Crystal & Space group & Case & Functional & Remark & Result & lab value \\
\hline
MoN$_2$Nb & P$\bar{3}$m1, trigonal & - & r2SCAN meta-GGA & - & average volume per atom 10.4 Å³ per atom & - \\
Ga$_2$SeTe$_3$Zn & P1, triclinic & P1 order with 42% unlike pairs & r2SCAN meta-GGA & - & relative energy vs. the P1 ordering with 50% heteroatomic pairs 3.588 meV/atom & - \\
Pb$_7$STe$_6$ & R$\bar{3}$m, rhombohedral & - & HSE06 hybrid DFT & - & computed smallest direct gap 1.069 eV & - \\
AuMn & Pm$\bar{3}$m, cubic & - & DFT (PBEsol) & doubtful: the cell's symmetry or starting geometry may have kept it from a lower structure & density of states within about 0.4 eV of the Fermi energy 0.599 states/eV per atom; maximum atom-resolved spin moment 3.752 Bohr magnetons; magneto-crystalline anisotropy energy per atom (positive values indicate an easy axis) 0.000 meV/atom; magnetocrystalline anisotropy energy density (positive for an easy axis) 0.000 MJ/m³; local orbital moment on the most magnetic species -0.016 Bohr magnetons & AuMn (body-centred tetragonal, c/a < 1, P4/mmm): ordered moment 4.2 μB (for Mn) \\
CaFeGe$_2$Ir & I$\bar{4}$m2, tetragonal & -0.75% biaxial strain in the (100) plane & PBEsol+DMFT & - & computed VBM–CBM gap 0.00 eV & - \\
GaS (gallium monosulfide) & R$\bar{3}$m, rhombohedral & - & HSE06+D3 & - & computed smallest direct gap 2.680 eV; reciprocal of the direction-averaged inverse hole effective mass 0.520 m_0 & GaS (3-layer polytype, R-3m): band gap 2.55 eV (film, room-temperature photoluminescence) \\
AlCuPd$_2$ & P4/mmm, tetragonal & - & r2SCAN meta-GGA & - & C$_{13}$ 150.3 GPa; C$_{33}$ 216.9 GPa; C$_{44}$ 103.0 GPa; ν$_H$ 0.315; polycrystalline P-wave velocity 5.443 km s⁻¹; transverse sound velocity v$_t$ of the polycrystalline aggregate 2.827 km s⁻¹ & - \\
O$_4$TaV & Pmc2$_1$, orthorhombic & - & DFT (PBEsol) & - & lowest zone-center optical phonon frequency (negative if imaginary) 35.71 cm-1 & - \\
MgZn3Se3Te & R3m & - & DFT (PBEsol) & - & average volume per atom 24.8 Å³ per atom & - \\
CaCrRh$_2$ & P4/mmm, tetragonal & - & PBEsol+DMFT & - & largest paramagnetic-state d-shell local moment at long times 2.801 Bohr magnetons; largest instantaneous d-shell magnetic moment 3.236 Bohr magnetons & - \\
SSe$_3$V$_2$ & Pmn2$_1$, orthorhombic & -1.5% biaxial strain in the (001) plane & rev-vdW-DF2 & - & maximum atom-resolved spin moment 0.000 Bohr magnetons; strain-induced change in total energy 4.520 meV/atom; average of the two in-plane principal stresses (tension taken as positive) -2.145 GPa & - \\
Be$_2$HgSe$_5$Zn$_2$ & R3m, rhombohedral & +1.5% uniaxial strain along [11-20] & HSE06 hybrid DFT & - & computed smallest direct gap 1.541 eV & - \\
Ba$_3$N$_3$Si & R$\bar{3}$, rhombohedral & - & TASK & doubtful & reciprocal of the direction-averaged inverse hole effective mass 1.248 m_0 & - \\
Pd$_3$Ru & Pm$\bar{3}$m, cubic & - & MACE-MPA-0 (machine-learned potential) & - & average volume per atom 14.9 Å³ per atom & - \\
NiRe$_5$ & P4/mmm, tetragonal & on the lattice of Mn5Ni & TM & - & density of states within about 0.2 eV of the Fermi energy 0.672 states/eV per atom & - \\
F$_3$O$_4$SbSn$_3$ & R3, rhombohedral & - & r2SCAN meta-GGA & - & E$_{form}$ -1.79 eV per atom & - \\
In3As2Sb & P-3m1 & - & OFR2 & - & average volume per atom 24.2 Å³ per atom & - \\
spinel O$_4$Ti$_2$Zn & - & +2% biaxial strain in the (111) plane, other dimensions held & SOGGA & - & density of states within about 0.4 eV of the Fermi energy 0.593 states/eV per atom & - \\
Ba$_3$FeO$_9$Ta$_2$ & P$\bar{3}$m1, trigonal & +3% biaxial strain in the (0001) plane, other dimensions held & r2SCAN meta-GGA & - & magnetic moment per atom 0.27 Bohr magnetons per atom & - \\
PbV$_2$ & I4/mmm, tetragonal & - & DFT (PBEsol) & without LO-TO splitting & top zone-centre optical mode 258 cm-1 & - \\
Pd$_3$Sn & Fm$\bar{3}$m, cubic & - & DFT (PBEsol) & doubtful: the cell is unstable against strain in DFT & C$_{11}$ 165.2 GPa; C$_{12}$ 186.0 GPa; C$_{44}$ 88.87 GPa & - \\
HfSe$_6$Te$_2$Zr$_3$ & P3m1, trigonal & - & r²SCAN+D3(BJ) & - & average volume per atom 26.7 Å³ per atom & - \\
CaIr2In7 & I4/mmm & - & DFT (PBEsol) & - & density of states within about 0.2 eV of the Fermi energy 0.542 states/eV per atom; modulus of rigidity (Hill average) 30.61 GPa; Young's modulus (Voigt–Reuss–Hill average) 81.13 GPa; C$_{11}$ 129.0 GPa; C$_{12}$ 48.09 GPa; C$_{13}$ 60.95 GPa & - \\
P$_6$Sr & Fddd, orthorhombic & - & r2SCAN meta-GGA & - & volumetric mass density 3.074 g cm⁻³; ⟨d$_{NN}$⟩ 2.327 Å; length of lattice vector a 5.068 Å; unit-cell parameter b 11.81 Å; lattice parameter c 19.75 Å; average first-shell bond length around the P site 2.206 Å & - \\